Simulation summary

* Bi4GeTe7 (space group P-3m1, trigonal), at 4 GPa: DFT-LDA mean atomic volume 29.4 Å^3/atom
* CsCuVN2 (space group P-4m2): LAK (remark: doubtful) mean atomic volume 18.0 Å^3/atom
* GaHfZn2 (space group P4/mmm, tetragonal): r2SCAN meta-GGA mean atomic volume 16.0 Å^3/atom
* RbLiNb2Se6 (space group R32): PET-MAD-S 1.6 (machine-learned potential) mean atomic volume 24.9 Å^3/atom
* cubic double perovskite MoO6Sr2Zn, -1% uniaxial strain along [001]: DFT-LDA mean atomic volume 11.8 Å^3/atom [expt.: unstrained MoO6Sr2Zn (I4/m): volume 12.46 Å³/atom (diffraction)]
* BiCr2O6Y (space group R3, rhombohedral): GGA-PBE mean atomic volume 12.7 Å^3/atom
* Bi3PZr5 (space group P6_3/mcm, hexagonal): MACE-MPA-0 (machine-learned potential) mean atomic volume 22.1 Å^3/atom
* Hg2Cd2S3Se (space group P3m1), -1.5% biaxial strain in the (11-20) plane: SevenNet-0 (machine-learned potential) mean atomic volume 27.2 Å^3/atom
* LaO6Y3 (space group Pm, monoclinic): GGA-PBE mean atomic volume 14.5 Å^3/atom
* LaLuAl2O6 (space group Pmma): SevenNet-0 (machine-learned potential) mean atomic volume 10.6 Å^3/atom
* CuTaO3 (space group R-3c), at 4 GPa: GGA-PBEsol mean atomic volume 10.7 Å^3/atom
* HfO6PbSc2 (space group R-3, rhombohedral), at 3 GPa: PET-OMAD-S+D3(BJ) (machine-learned potential) mean atomic volume 13.5 Å^3/atom